Simulation summary

Crystal & Symmetry & System & Functional & Remark & Result & experiment \\
\hline
tetragonal Hg$_2$CdMgSe$_4$ & I-42m, No. 121 & uniaxial strain ε = +1.6% along [100] & DFT (LDA) & - & lowest optical phonon at the zone centre (negative if imaginary) 16.18 cm⁻¹ & - \\
orthorhombic InCs$_2$P & Amm2, No. 38 & - & DFT-PBEsol & - & lowest optical phonon at the zone centre (negative if imaginary) 35.21 cm⁻¹ & - \\
triclinic W$_2$HgZn$_3$O$_8$ & P1, No. 1 & uniaxial strain ε = +2.4% along [001] & DFT-PBEsol & - & volume 14.0 Å³ per atom & - \\
rhombohedral CuGeSbTe & R3m, No. 160 & - & DFT-HSE06 & - & density of states within about 0.2 eV of the Fermi level 0.094 states/eV per atom & - \\
InSiS3 & C2/m & - & r²SCAN+D3(BJ) & - & mean electron mass 0.55 electron masses & - \\
Mg2CdTi3Ru3Ir3 & Imm2 & - & SCAN+rVV10 & - & volume 14.5 Å³ per atom & - \\
B8 BaO & - & uniaxial strain ε = -1.2% along [1-100] & WC & - & calculated smallest direct gap 2.400 eV & unstrained BaO (NaCl type, Fm-3m): smallest direct gap 3.98 eV (single crystal, 2 K, direct gap at X point) \\
BaAg2SnS4 & I222 & - & DFT-r2SCAN & - & lattice constant a 6.859 Å; lattice constant b 7.230 Å; lattice constant c 8.196 Å; density 4.902 g/cm³; mean distance to the nearest neighbour 2.537 Å & a = 6.854, b = 7.127, c = 8.117 Å (diffraction, on the paper's own axes), density 5.022 g/cm³ (orthorhombic, X-ray density) \\
trigonal Pt$_3$Se$_4$Te$_2$ & P-3m1, No. 164 & - & DFT-HSE06 & - & calculated band gap 0.00 eV & - \\
tetragonal ZnPdRhGe & P4mm, No. 99 & - & DFT-r2SCAN & - & volume 14.1 Å³ per atom & - \\
ZnInF6 & R-3 & +1.8% shear strain between [0001] and [1-100] & DFT-HSE06 & without LO-TO splitting & top optical phonon 563 cm⁻¹ & - \\
ScAgSSe & Cm & - & DFT-PBEsol & - & mean electron mass 0.40 electron masses & - \\
Zn5S2SeTe2 & R3m & - & optB86b-vdW & - & calculated smallest direct gap 0.311 eV & - \\
GaAl2N2Sb & P21 & on the lattice of GaAl2N2As & DFT-HSE06 & - & calculated smallest direct gap 2.009 eV & - \\
rhombohedral SnPb$_6$Se$_7$ & R-3m, No. 166 & - & DFT-r2SCAN & without LO-TO splitting & top optical phonon 154 cm⁻¹ & - \\
cubic SnCd$_3$Se$_4$ & Pm-3m, No. 221 & - & DFT-r2SCAN & - & volume 23.9 Å³ per atom & - \\
rhombohedral CaPbS$_2$ & R-3m, No. 166 & - & GW (G₀W₀@PBEsol) & - & calculated band gap 2.51 eV & - \\
Zn2Si & Fm-3m & -2% biaxial strain in the (001) plane & HSE12s & - & volume 17.0 Å³ per atom & - \\
CuSi2P3 & Imm2 & - & PET-OMAD-S (machine-learned potential) & - & bulk modulus 101 GPa & - \\
CaNiSi2 & R-3m & - & HISS & - & volume 17.4 Å³ per atom & - \\
Ti4ZnInO2 & P-6m2 & +2.4% biaxial strain in the (10-10) plane & PBEsol+DMFT & - & calculated band gap 0.00 eV & - \\
α-La$_2$S$_3$ & - & - & DFT-HSE06 & - & calculated band gap 1.74 eV & La2S3 (phase not stated): band gap 2.7 eV \\
trigonal WTaS$_3$Se & P3m1, No. 156 & - & rVV10 & - & energy of formation -0.89 eV per atom & - \\
tetragonal Sc$_2$Se & P4/nmm, No. 129 & - & MACE-MPA-0 (machine-learned potential) & - & energy of formation -1.05 eV per atom & - \\